r²SCAN run on Hf₁₅Ga₅Sn₄ (space group Cmcm, orthorhombic) finished: average volume per atom = 20.5 Å3/atom
r²SCAN run on Zr4AlPb2N2 (space group R3m) finished: average volume per atom = 19.6 Å3/atom
r²SCAN run on Sc2Co3Al9 (space group C2/c) finished: average volume per atom = 14.7 Å3/atom
HSEsol run on Ag₅MgBeAl₅Te₁₂ (space group C2, monoclinic) finished: average volume per atom = 29.3 Å3/atom
r²SCAN run on Sm₄Ru₇Ge₆ (space group Im-3m, cubic) finished: average volume per atom = 17.5 Å3/atom
r²SCAN+rVV10 run on SrIn2S4 (space group Pnma) finished: average volume per atom = 22.3 Å3/atom [lab value: SrIn2S4 (Fddd): volume 25.66 Å³/atom (diffraction)]
r²SCAN run on Mg₃₁Zn₈GeO₄₀ (space group P4/m, tetragonal) finished: average volume per atom = 9.5 Å3/atom
r²SCAN+U run on Ti₂VO₆ (space group P4₂/mnm, tetragonal) finished: average volume per atom = 10.2 Å3/atom
r²SCAN run on Ba₃ZnO₄ (space group Pmm2, orthorhombic) finished: average volume per atom = 18.6 Å3/atom
r²SCAN+rVV10 run on InPO₄ (indium phosphate) (space group I4₁/amd, tetragonal) finished: average volume per atom = 10.9 Å3/atom [lab value: InPO4 (Cmcm): volume 11.75 Å³/atom (diffraction)]
r²SCAN run on CaY₃CuAu₃Si₄ (space group Cmcm, orthorhombic) finished: average volume per atom = 20.4 Å3/atom
r²SCANh run on Pb8Ti15TcO39N (space group Pm) finished: average volume per atom = 13.2 Å3/atom
r²SCAN run on Ca2PbSnSi2O10 (space group P-1) finished: average volume per atom = 12.6 Å3/atom
r²SCAN run on Sr₃Ca₃Sc₂Ir₂O₁₂ (space group R32, rhombohedral) finished: average volume per atom = 13.0 Å3/atom
rev-vdW-DF2 run on Bi₂Se₃ (bismuth(III) selenide) (space group P6₃mc, hexagonal) finished: average volume per atom = 29.3 Å3/atom [lab value: Bi2Se3 (R-3m): volume 28.38 Å³/atom (diffraction)]
r²SCAN run on Ti₃B₄C₂ (space group R-3m, rhombohedral) finished: average volume per atom = 9.0 Å3/atom
r²SCAN+rVV10 run on TeSe (space group P1, triclinic) finished: average volume per atom = 30.2 Å3/atom
r²SCAN run on Hf (hafnium) (space group I-43d, cubic) finished: average volume per atom = 22.4 Å3/atom [lab value: Hf (P63/mmc): volume 22.35 Å³/atom (diffraction)]
r²SCAN run on RbH₆Si₁₂C₁₂O₃I (space group P2₁/m, monoclinic) finished: average volume per atom = 12.5 Å3/atom
HSEsol run on LiAsO₃ (lithium metaarsenate) (space group C2/c, monoclinic) finished: average volume per atom = 11.4 Å3/atom [lab value: volume 11.80 Å³/atom (diffraction)]
r²SCAN run on ZnS (zinc sulphide) (space group P6₄22, hexagonal) finished: average volume per atom = 17.8 Å3/atom [lab value: ZnS (P63mc): volume 19.81 Å³/atom (diffraction)]
r²SCAN run on Fe7AlB6 (space group Amm2) finished: average volume per atom = 8.8 Å3/atom
r²SCAN run on Cd₃(BO₃)N (space group R3m, rhombohedral) finished: average volume per atom = 12.6 Å3/atom
r²SCAN run on Zr₄AlN₂ (space group Cmcm, orthorhombic) finished: average volume per atom = 15.8 Å3/atom